Computed values

At the PET-MAD-S 1.6 (machine-learned potential) level, AlCu in Pmmn (remark: without LO-TO splitting) shows a highest Γ-point phonon frequency of 337 cm^-1.
At the DFT (PBEsol) level, chalcopyrite AgGaSe2 (+1.5% biaxial strain in the (001) plane) shows a mean atomic volume of 24.6 Å³ per atom. When unstrained AgGaSe2 (I-42d) is measured, the volume is 24.42 Å³/atom (diffraction).
At the MACE-MPA-0 (machine-learned potential) level, hexagonal Ga2AlN3 in P6_3mc, #186 shows a mean atomic volume of 11.4 Å³ per atom.
At the SevenNet-0 (machine-learned potential) level, 10H-ZnS in P63mc (+1.2% uniaxial strain along [0001]) shows a mean atomic volume of 20.4 Å³ per atom. When unstrained ZnS (10-layer polytype, P63mc) is measured, the volume is 19.76 Å³/atom (diffraction).
At the DFT (PBEsol) level, orthorhombic NaHZnSiO4 in P2_12_12_1, #19 (+1.5% biaxial strain in the (100) plane) (remark: doubtful: the k-points may have missed a band edge, or a crossing of bands) shows a harmonic average of the effective mass of holes over crystal directions of 2.090 m₀.
At the DFT (PBEsol) level, SiO2 in P6222 (+3% biaxial strain in the (0001) plane) shows a unit cell dimension a of 5.236 Å, a unit-cell parameter c of 5.356 Å, a ρ of 2.354 g/cm^3, an average nearest-neighbor distance of 1.625 Å, a shortest Si–neighbor distance in the first coordination shell of 1.625 Å and a maximum distance from Si to its first-shell neighbors of 1.625 Å. In experiments on unstrained SiO2 (β-quartz, P6222), a = 5.01, c = 5.47 Å (high-temperature phase) and the density is 2533 kg/m³ (high-temperature phase).
At the AM05 level, trigonal BAlAsSb in P3m1, #156 shows an average DOS within approximately ±0.2 eV of the Fermi level of 0.236 states/eV per atom and an average Fermi velocity of 5.547 10⁵ m/s.
According to vdW-DF, In2GaAlP4 in Fmm2 has a theoretical minimum vertical band gap of 1.034 eV.
According to MACE-MPA-0 (machine-learned potential), cubic GeHf5N8 in F-43m, #216 has a compression modulus of 205 GPa.
According to r2SCAN meta-GGA, tetragonal LaBiAl2O6 in I-42m, #121 has a me* of 0.31 m₀.
According to r2SCAN meta-GGA, hexagonal RbVCl3 in P6_3/mmc, #194 (remark: doubtful) has a harmonic average of the effective mass of holes over crystal directions of 2.848 m₀.
According to DFT (PBEsol), a sheet of AsTeCl has an E_f of -0.20 eV per atom.
At the HSEsol level, cubic SrMgHfTiO6 in F-43m, #216 (at 4 GPa) shows a theoretical minimum vertical band gap of 3.075 eV.
At the DFT (PBEsol) level, tetragonal MgSc2Ga2 in P4/mbm, #127 (+1.5% biaxial strain in the (001) plane, other dimensions held) shows an average DOS within approximately ±0.2 eV of the Fermi level of 0.756 states/eV per atom, an energy difference ΔE with respect to the unstrained lattice of 3.910 meV atom⁻¹ and a mean biaxial stress (tension positive) of 2.319 GPa.
At the PET-MAD-S 1.6 (machine-learned potential) level, alpha-Ga4GeO8 in C2/m, #12 shows a mean atomic volume of 10.9 Å³ per atom. In the lab, Ga4GeO8 (C2/m) shows a volume of 10.84 Å³/atom (diffraction).
At the DFT (PBE) level, tetragonal TaNiGa2 in I4/mmm, #139 shows a mean atomic volume of 15.1 Å³ per atom.
According to DFT (PBEsol), cubic WO3 in Pm-3m, #221 (-3% uniaxial strain along [001]) (remark: doubtful) has a harmonic average of the effective mass of holes over crystal directions of 1.681 m₀.
At the DFT (PBEsol) level, monoclinic Ta5TiC6 in C2/m, #12 (+2.4% biaxial strain in the (001) plane) shows a unit cell dimension a of 13.95 Å, a cell length b of 3.204 Å, a unit-cell parameter c of 6.179 Å, a ρ of 12.70 g/cm^3, an average nearest-neighbor distance of 2.218 Å and a shortest Ti–neighbor distance in the first coordination shell of 2.212 Å.
According to SevenNet-l3i5 (machine-learned potential), rhombohedral MgTc4O8 in R-3m, #166 has a modulus of rigidity (Hill average) of 12.94 GPa, a VRH Young's modulus of 36.95 GPa, a C11 of 121.4 GPa, a C12 of 79.07 GPa, a C13 of 66.12 GPa and a C33 of 104.0 GPa.
At the GW (G0W0@PBE) level, orthorhombic ordered Sn0.5Si0.5O2 in Cmmm, #65 (on the lattice of GeSiO4) shows a theoretical Eg of 5.93 eV.
According to r2SCAN meta-GGA, orthorhombic Zr3Ta3Mo2Si4 in Amm2, #38 has an average DOS within approximately ±0.4 eV of the Fermi level of 0.602 states/eV per atom.
At the r2SCAN meta-GGA level, GaP shows a mean atomic volume of 20.3 Å³ per atom. Measurements on it find a volume of 20.24 Å³/atom (diffraction).
At the LAK level, trigonal CsRbZrF6 in P3m1, #156 shows a me* of 2.89 m₀.
At the PET-OMAD-S (machine-learned potential) level, MgBeTe4 in P21/c shows an E_f of -0.30 eV per atom.